Task: estimate the DFT-r2SCAN result for InGa3AlAs5 in R3m.
Answer: lowest zone-centre optic mode frequency (negative when imaginary) 40.63 1/cm, κ_l,avg (300 K) 20.86 W/(m·K), κ_L perpendicular to c at 300 K 24.80 W/(m·K), κ_ph ∥ c at 300 K 13.00 W/(m·K) and average lattice thermal conductivity of the isotopically pure crystal at 300 K 21.13 W/(m·K)

Task: estimate the DFT-PBEsol result for TiAuAl in F-43m (on the lattice of HfAuAl).
Answer: calculated bandgap 0.61 eV

Q: What does HISS give for Ca2SnO4 (dicalcium stannate) in Pbam ((001)-plane biaxial strain: +1.5%)?
A: The calculated direct gap E_g,dir is 5.597 eV, the total energy per atom referenced to zero strain is 5.057 meV atom⁻¹ and the average in-plane stress (tensile positive) is 4.126 GPa.
Experimentally, unstrained Ca2SnO4 (Pbam) has a band gap of 5.05 eV.

Task: estimate the MACE-MPA-0 (machine-learned potential) result for NbRuNiCu in Pmmm.
Answer: volume per atom 13.6 Å³ per atom

Q: What does PET-MAD-S 1.6 (machine-learned potential) give for BaAlInSe2Te2 in Ama2?
A: The bulk modulus K is 24 GPa.

Task: estimate the DFT (LDA) result for Ti4B2PSe in P-6m2 (remark: doubtful: it includes the strain energy of another functional's geometry).
Answer: ΔH_f -0.93 eV atom⁻¹

Q: What does WC give for Ni2AuSn2 in P3m1 (at p = 3 GPa)?
A: The calculated bandgap is 0.00 eV.

Q: What does DFT-r2SCAN give for SrMgYWO6 in Cm?
A: The volume per atom is 12.9 Å³ per atom.

Q: What does HSE12 give for V2CGe in R3m?
A: The DOS within ~0.2 eV of E_F is 0.371 states/eV per atom and the avg. Fermi velocity v_F is 3.032 10⁵ m/s.

Q: What does HISS give for Rb2I2Br3Cl in R3m (remark: doubtful: it includes the strain energy of another functional's geometry)?
A: The E_mix (ref. RbIBr2 and RbICl2, both R-3m) is 2.638 meV atom⁻¹.

Task: estimate the SevenNet-l3i5 (machine-learned potential) result for Li3CoO4 in Cmmm (on the lattice of Li3IrO4).
Answer: lowest zone-centre optic mode frequency (negative when imaginary) -100.1 1/cm

Task: estimate the DFT-PBEsol result for post-perovskite magnesium metagermanate (+0.75% strain applied along the [010] axis).
Answer: volume per atom 9.2 Å³ per atom
Measurements on unstrained MgGeO3 (C2/c) find a volume of 10.88 Å³/atom (293 K, diffraction).

Task: estimate the DFT-PBEsol result for Hf2ZrLiN in P4/mmm (remark: without LO-TO splitting).
Answer: highest phonon wavenumber at q = 0 (without LO–TO splitting) 585 1/cm

Q: What does DFT-PBEsol give for ScGa4AlN6 in P3m1?
A: The C13 is 89.48 GPa, the C33 is 371.4 GPa, the C44 is 34.83 GPa, the ν_VRH is 0.331, the longitudinal acoustic velocity (polycrystalline average) is 7.249 km s⁻¹ and the transverse acoustic velocity v_T in polycrystalline form is 3.641 km s⁻¹.

Q: What does MACE-MPA-0 (machine-learned potential) give for TiRhAg2 in I4/mmm (at p = 4.5 GPa) (remark: without LO-TO splitting)?
A: The highest phonon wavenumber at q = 0 (without LO–TO splitting) is 235 1/cm.

Task: estimate the DFT-HSE06 result for Au2HgSiSe4 in I-42m.
Answer: volume per atom 25.4 Å³ per atom